First-principles data

* monoclinic CsNaCdO₂ [C2/m]: MACE-MPA-0 (machine-learned potential) G_Hill 11.85 GPa, Hill-averaged Young's modulus 32.11 GPa, ν (Hill average) 0.355, aggregate compressional wave velocity VP 3.311 km/s, isotropic aggregate VS 1.570 km/s, θD from elastic constants 191.4 K
* LuTi2Al2Ga2 [Imm2]: PET-OMAD-S (machine-learned potential) G_Hill 52.45 GPa, Hill-averaged Young's modulus 132.0 GPa, frequency of the highest optical mode at Γ in the computed cell 366.1 cm-1, mixing enthalpy with respect to I4/mmm LuTi₂Ga₄ and I4/mmm LuTi₂Al₄ -4.167 meV/atom, ν (Hill average) 0.259, aggregate compressional wave velocity VP 4.998 km/s
* WRu3Si2 [P4/mmm]: PET-OMat-S (machine-learned potential) G_Hill 124.7 GPa, Hill-averaged Young's modulus 323.3 GPa, single-crystal elastic constant C11 483.9 GPa, single-crystal elastic constant C12 124.2 GPa, single-crystal elastic constant C13 186.0 GPa, single-crystal elastic constant C33 421.3 GPa
* cubic InN: PET-OMAD-S (machine-learned potential) G_Hill 51.63 GPa, Hill-averaged Young's modulus 136.8 GPa, single-crystal elastic constant C11 169.7 GPa, single-crystal elastic constant C12 110.9 GPa, single-crystal elastic constant C44 75.23 GPa, ν (Hill average) 0.325
* tetragonal NiRhCo₈ [P4/m]: SevenNet-0 (machine-learned potential) G_Hill 61.54 GPa, Hill-averaged Young's modulus 166.7 GPa, frequency of the highest optical mode at Γ in the computed cell 246.7 cm-1, mixing enthalpy with respect to I4/m RhCo₄ and I4/m NiCo₄ 6.255 meV/atom, ν (Hill average) 0.355, aggregate compressional wave velocity VP 5.393 km/s
* trigonal CaScCo₂Pb₂ [P-3m1]: PET-OMat-S (machine-learned potential) G_Hill 32.26 GPa, Hill-averaged Young's modulus 82.01 GPa, single-crystal elastic constant C11 127.4 GPa, single-crystal elastic constant C12 43.37 GPa, single-crystal elastic constant C13 37.99 GPa, single-crystal elastic constant C33 69.24 GPa
* cubic Ni₃PdIn₈ [Pm-3m]: MACE-MPA-0 (machine-learned potential) G_Hill 32.00 GPa, Hill-averaged Young's modulus 83.09 GPa, frequency of the highest optical mode at Γ in the computed cell 168.1 cm-1, mixing enthalpy with respect to Fm-3m PdIn₂ and Fm-3m NiIn₂ 1.928 meV/atom, ν (Hill average) 0.298, aggregate compressional wave velocity VP 3.743 km/s
* Al5N4Sb [R3m]: PET-MAD-S 1.6 (machine-learned potential) (remark: doubtful: the cell is unstable against strain in DFT) G_Hill 30.17 GPa, Hill-averaged Young's modulus 82.89 GPa, single-crystal elastic constant C11 276.3 GPa, single-crystal elastic constant C12 103.3 GPa, single-crystal elastic constant C13 14.67 GPa, single-crystal elastic constant C33 203.3 GPa
* monoclinic CaZnAl [C2/m]: PET-MAD-S 1.6 (machine-learned potential) G_Hill 30.26 GPa, Hill-averaged Young's modulus 76.05 GPa, ν (Hill average) 0.257, aggregate compressional wave velocity VP 5.197 km/s, isotropic aggregate VS 2.974 km/s, θD from elastic constants 354.2 K
* Na2SnF6 [P-31m]: PET-MAD-S 1.6 (machine-learned potential) G_Hill 25.03 GPa, Hill-averaged Young's modulus 64.23 GPa, single-crystal elastic constant C11 71.09 GPa, single-crystal elastic constant C12 30.13 GPa, single-crystal elastic constant C13 41.89 GPa, single-crystal elastic constant C33 78.76 GPa
* LiAlSnS4 [I-4]: DFT-PBEsol G_Hill 15.28 GPa, Hill-averaged Young's modulus 38.65 GPa, single-crystal elastic constant C11 40.28 GPa, single-crystal elastic constant C12 12.45 GPa, single-crystal elastic constant C13 26.41 GPa
* orthorhombic Ca₃MgAsSe₂Cl [Immm]: PET-OMAD-S (machine-learned potential) G_Hill 29.84 GPa, Hill-averaged Young's modulus 74.12 GPa, frequency of the highest optical mode at Γ in the computed cell 235.9 cm-1, mixing enthalpy with respect to I4/mmm Ca₄AsSe₂Cl and I4/mmm Mg₄AsSe₂Cl 28.55 meV/atom, ν (Hill average) 0.242, aggregate compressional wave velocity VP 4.952 km/s
* monoclinic BaZrS₃ [C2/m]: PET-OMAD-S (machine-learned potential) G_Hill 19.29 GPa, Hill-averaged Young's modulus 49.98 GPa, ν (Hill average) 0.295, aggregate compressional wave velocity VP 3.910 km/s, isotropic aggregate VS 2.107 km/s, θD from elastic constants 240.1 K; vs observed: BaZrS3 (Pnma): Young's modulus 84.2 GPa (single crystal, nanoindentation)
* hexagonal LaZrSi₃ [P6₃/mmc]: PET-OMAD-S (machine-learned potential) G_Hill 53.22 GPa, Hill-averaged Young's modulus 135.4 GPa, single-crystal elastic constant C11 191.3 GPa, single-crystal elastic constant C12 80.59 GPa, single-crystal elastic constant C13 50.14 GPa, single-crystal elastic constant C33 156.7 GPa
* AuCu2VSe4 [P-42m]: PET-OMAD-S (machine-learned potential) G_Hill 18.67 GPa, Hill-averaged Young's modulus 47.89 GPa, single-crystal elastic constant C11 65.87 GPa, single-crystal elastic constant C12 19.18 GPa, single-crystal elastic constant C13 20.74 GPa, single-crystal elastic constant C33 79.22 GPa
* SrCu3O4 [P4/mmm]: SevenNet-l3i5 (machine-learned potential) G_Hill 36.88 GPa, Hill-averaged Young's modulus 96.36 GPa, single-crystal elastic constant C11 274.8 GPa, single-crystal elastic constant C12 123.3 GPa, single-crystal elastic constant C13 23.22 GPa, single-crystal elastic constant C33 68.88 GPa
* orthorhombic TaAlSi [Fdd2]: PET-OMAD-S (machine-learned potential) G_Hill 86.51 GPa, Hill-averaged Young's modulus 219.7 GPa, ν (Hill average) 0.270, aggregate compressional wave velocity VP 5.648 km/s, isotropic aggregate VS 3.172 km/s, θD from elastic constants 424.3 K
* monoclinic Cd₃Sc₃As₃SeS₂ [Cm]: SevenNet-l3i5 (machine-learned potential) G_Hill 9.65 GPa, Hill-averaged Young's modulus 27.14 GPa, frequency of the highest optical mode at Γ in the computed cell 283.0 cm-1, mixing enthalpy with respect to R3m CdScAsS and R3m CdScAsSe 0.113 meV/atom, ν (Hill average) 0.406, aggregate compressional wave velocity VP 3.856 km/s
* Cd2Zr3O8 [C2/m]: SevenNet-0 (machine-learned potential) G_Hill 27.87 GPa, Hill-averaged Young's modulus 76.56 GPa, ν (Hill average) 0.373, aggregate compressional wave velocity VP 5.052 km/s, isotropic aggregate VS 2.271 km/s, θD from elastic constants 310.6 K
* rhombohedral TiTa₄ [R-3m]: MACE-MPA-0 (machine-learned potential) G_Hill 27.76 GPa, Hill-averaged Young's modulus 78.90 GPa, single-crystal elastic constant C11 208.2 GPa, single-crystal elastic constant C12 145.9 GPa, single-crystal elastic constant C13 143.4 GPa, single-crystal elastic constant C33 216.9 GPa
* monoclinic CdHgZn₂Te₃Se [Cm]: DFT-PBEsol G_Hill 18.42 GPa, Hill-averaged Young's modulus 48.97 GPa, frequency of the highest optical mode at Γ in the computed cell 185.4 cm-1, mixing enthalpy with respect to P-42m CdHgZn₂Se₄ and P-42m CdHgZn₂Te₄ 11.72 meV/atom, ν (Hill average) 0.329, aggregate compressional wave velocity VP 3.369 km/s
* monoclinic K₂AlGaS₄ [C2]: PET-OMAD-S (machine-learned potential) G_Hill 8.85 GPa, Hill-averaged Young's modulus 22.71 GPa, frequency of the highest optical mode at Γ in the computed cell 463.2 cm-1, mixing enthalpy with respect to C2/c KAlS₂ and C2/c KGaS₂ 0.325 meV/atom, ν (Hill average) 0.282, aggregate compressional wave velocity VP 3.483 km/s
* Ti4Zr3VGe4 [I-42m]: PET-MAD-S 1.6 (machine-learned potential) G_Hill 33.33 GPa, Hill-averaged Young's modulus 91.00 GPa, frequency of the highest optical mode at Γ in the computed cell 292.6 cm-1, mixing enthalpy with respect to P4/nmm TiVGe and P4/nmm TiZrGe 33.99 meV/atom, ν (Hill average) 0.365, aggregate compressional wave velocity VP 4.985 km/s
* Sr2CaI6 [P-62m]: DFT-PBEsol G_Hill 11.23 GPa, Hill-averaged Young's modulus 29.90 GPa, single-crystal elastic constant C11 43.41 GPa, single-crystal elastic constant C12 28.08 GPa, single-crystal elastic constant C13 22.45 GPa, single-crystal elastic constant C33 36.56 GPa